{"formula": "Y2FeIr4P3", "sg": "P-4m2", "xc": "r2SCAN meta-GGA", "a [Å]": 4.032, "unit-cell parameter c [Å]": 9.870}
{"formula": "AgAl4", "sg": "I4/mmm", "case": "Ag-site Li, sublattice concentration 1/5", "xc": "r2SCAN meta-GGA", "a [Å]": 2.841, "unit-cell parameter c [Å]": 19.86, "mean distance between the dopant and its 12 nearest neighbours [Å]": 2.807, "relative variation of the volume per atom [%]": -0.753}
{"formula": "pyrite-type GeN2", "sg": "Pa-3", "case": "Re substituting for Ge, 1 in 8", "xc": "r2SCAN meta-GGA", "a [Å]": 4.720, "mean distance between the dopant and its 6 nearest neighbours [Å]": 2.071, "relative variation of the volume per atom [%]": 2.719}
{"formula": "TiSn2PtS8", "sg": "P2/m", "xc": "r2SCAN+D3(BJ)", "a [Å]": 6.229, "cell length b [Å]": 3.568, "unit-cell parameter c [Å]": 11.43}
{"formula": "Cu2Te", "sg": "Cmcm", "xc": "r2SCAN+D3(BJ)", "a [Å]": 4.073, "cell length b [Å]": 14.22, "unit-cell parameter c [Å]": 3.955}
{"formula": "AgSb", "sg": "P2_1/m", "xc": "DFT (PBEsol)", "a [Å]": 3.981, "cell length b [Å]": 4.209, "unit-cell parameter c [Å]": 5.570, "mass density [g/cm^3]": 8.732, "average nearest-neighbor distance [Å]": 2.820, "average distance from Ag to its 9 nearest neighbors [Å]": 2.940}
{"formula": "AgC4NH3I", "sg": "P-1", "xc": "r2SCAN+D3(BJ)", "a [Å]": 4.591, "cell length b [Å]": 7.577, "unit-cell parameter c [Å]": 9.292, "lab value": "a = 4.592, b = 7.819, c = 9.325 Å (single crystal, 110 K, single-crystal X-ray diffraction, on the paper's own axes)"}
{"formula": "GaAlN2", "sg": "Cm", "xc": "r2SCAN meta-GGA", "a [Å]": 11.55, "cell length b [Å]": 3.146, "unit-cell parameter c [Å]": 7.457}
{"formula": "In3GaAl3N7", "sg": "Cm", "xc": "HSE06 hybrid DFT", "a [Å]": 14.36, "cell length b [Å]": 3.278, "unit-cell parameter c [Å]": 8.028}
{"formula": "wurtzite MgTe", "case": "Mg-site Mo, sublattice concentration 1/24", "xc": "r2SCAN meta-GGA", "a [Å]": 4.593, "unit-cell parameter c [Å]": 7.400, "mean distance between the dopant and its 4 nearest neighbours [Å]": 2.811, "relative variation of the volume per atom [%]": -0.027}
{"formula": "La2Ir4NiGe3", "sg": "P-4m2", "xc": "r2SCAN meta-GGA", "a [Å]": 4.216, "unit-cell parameter c [Å]": 10.29}
{"formula": "MgGa2GeN4", "sg": "Amm2", "xc": "r2SCAN meta-GGA", "a [Å]": 3.193, "cell length b [Å]": 6.458, "unit-cell parameter c [Å]": 9.061, "mass density [g/cm^3]": 5.198, "average nearest-neighbor distance [Å]": 1.888, "average distance from Ga to its 4 nearest neighbors [Å]": 1.969}
{"formula": "V3Al2C", "sg": "P4_132", "case": "C-site B, 25% B doping", "xc": "r2SCAN meta-GGA", "a [Å]": 6.664, "mean distance between the dopant and its 6 nearest neighbours [Å]": 2.141, "relative variation of the volume per atom [%]": 1.110}
{"formula": "Li2CuAsS4", "sg": "I-42m", "xc": "r2SCAN meta-GGA", "a [Å]": 5.266, "unit-cell parameter c [Å]": 11.09}
{"formula": "Mg2Sc3Cu", "sg": "P4/mmm", "case": "Mg-site Pb, sublattice concentration 1/8", "xc": "r2SCAN meta-GGA", "a [Å]": 3.267, "unit-cell parameter c [Å]": 11.97, "mean distance between the dopant and its 12 nearest neighbours [Å]": 3.206, "relative variation of the volume per atom [%]": -0.438}
{"formula": "Mg9Si5", "sg": "P63/m", "case": "Al substituting for Si (site 2 of 3), 1 in 10", "xc": "r2SCAN meta-GGA", "a [Å]": 7.169, "unit-cell parameter c [Å]": 12.33, "mean distance between the dopant and its 7 nearest neighbours [Å]": 2.869, "relative variation of the volume per atom [%]": 1.143}